DFT results

## B6Yb in Pm-3m, No. 221
r2SCAN-L results
lattice parameter a: 4.110 Å
experiment: a = 4.144 Å (CaB6 type)

## CO3Rb2 in P2_1/c, No. 14
rVV10 results
enthalpy of formation: -1.87 eV per atom
experiment: formation enthalpy -269.6 kcal/mol (298 K)

## La2O2Te in I4/mmm, on the r2SCAN structure
an optimally tuned hybrid with spin-orbit coupling results
computed direct band gap: 3.22 eV

## CKN in Pmmn, No. 59
r2SCAN+rVV10 results
lattice parameter a: 4.141 Å
cell parameter along the b axis: 6.009 Å
unit cell dimension c: 5.285 Å
experiment: a = 4.187 Å (45 K, time-of-flight neutron powder diffraction, on the paper's own axes)

## kesterite Cu2ZnGeS4 in I-4
DFT (LDA) results
average volume per atom: 17.6 Å^3/atom

## L12 FePd3
revTPSS results
enthalpy of formation: -0.11 eV per atom
experiment: formation enthalpy -63.99 kJ/mol, or -0.1658 eV/atom (high-temperature direct synthesis calorimetry)

## rhombohedral Bi2Se3 in R-3m, No. 166
r2SCAN0 results
bulk modulus: 26 GPa
experiment: bulk modulus 53 GPa (rhombohedral tetradymite, 300 K, high-pressure powder XRD)

## orthorhombic GeS in Pnma, No. 62
revPBE+D3 results
remark: D3 may have made this false; of the electrons alone, at long wavelengths
refraction index: 3.47
birefringence δ: 0.115
experiment: refractive index 3.267 (at 589 nm)

## GdFeO3-type BaS3Zr
r2SCAN+D4 results
εs: 66.4
experiment: static permittivity 80 (distorted perovskite (GdFeO3 type), single crystal, impedance spectroscopy)

## rock-salt PbTe in Fm-3m, No. 225
revPBE results
high-frequency relative permittivity: 24.6
experiment: electronic permittivity 32

## BSb in F-43m
DFT (LDA) results
average volume per atom: 17.4 Å^3/atom

## filled skutterudite Fe4P12Pr
vdW-DF-cx results
lattice parameter a: 7.769 Å
experiment: a = 7.815 Å (X-ray diffraction)

## Ge-I
rVV10 results
lattice parameter a: 5.809 Å
experiment: a = 5.66 Å (diamond, 300 K)

## GeLi2O3 in Cmc2_1, No. 36
optB86b-vdW results
G (polycrystalline average): 41.9 GPa
orientation-averaged Young's modulus: 106 GPa
orientation-averaged Poisson's ratio: 0.258
stiffness matrix element C11: 129 GPa
stiffness matrix element C12: 46.8 GPa
stiffness matrix element C13: 47.3 GPa

## Pb2O3 in P21/c
vdW-DF-cx results
lattice parameter a: 7.575 Å
cell parameter along the b axis: 5.685 Å
unit cell dimension c: 7.823 Å
angle between the a and c axes: 112.96 °

## Ti2Ga in P63/mmc
SCAN results
Ti spin magnetic moment ms: 0.64 Bohr magnetons